WPt₂Cu (P4/mmm), ε_biax = +0.75% in the (100) plane by rev-vdW-DF2 -> density of electronic states g(E) within roughly 0.2 eV on either side of the Fermi level 0.478 states/eV per atom, ⟨v_F⟩ 5.394 10⁵ m/s, elastic strain energy 2.051 meV/atom, mean in-plane stress (negative in compression) 3.122 GPa
MgAl₂TiO₆ (R3), -2.4% strain applied along the [0001] axis by r2SCAN (remark: without LO-TO splitting) -> highest-frequency Γ mode without LO–TO splitting 741 1/cm
ordered Li₃As₀.₅P₀.₅ (P6̄m2) by PBEsol -> ΔE_f -0.71 eV atom⁻¹
HgHf₂Ti (P4/mmm), in the unit cell of MgHf₂Ti by HSE06 -> computed E_gap 0.00 eV
BaCuSn3 (I4mm) by optPBE-vdW -> computed E_gap 0.00 eV
ordered Sc₀.₇₅In₀.₂₅N (Cmmm), (001) biaxial strain, ε_∥ = +4.5%, ε_⊥ = 0 by DSH -> computed minimum direct band gap 1.910 eV
ordered In₀.₂Ga₀.₈Sb (I4̄m2) by PBEsol -> ΔE_f -0.10 eV atom⁻¹
MnP-type NiSi, +2% strain along [100], no Poisson relaxation by r2SCAN (remark: without LO-TO splitting) -> highest-frequency Γ mode without LO–TO splitting 404 1/cm [expt.: NiSi (Pnma): highest zone-centre phonon = 398 cm⁻¹ (film, Raman scattering at room temperature)]
YClIBr (C2) by SCAN (remark: doubtful: it includes the strain energy of another functional's geometry) -> alloy formation enthalpy from the C2/m parent compounds YClBr₂ and YClI₂ 2.110 meV/atom
TaZnGaGe (I4̄m2) by HISS -> computed E_gap 0.00 eV
Hg₂B (P3̄m1) by r2SCAN -> ΔE_f 0.40 eV atom⁻¹
RbHgInBr₆ (P312) by PBEsol -> bulk modulus K 13 GPa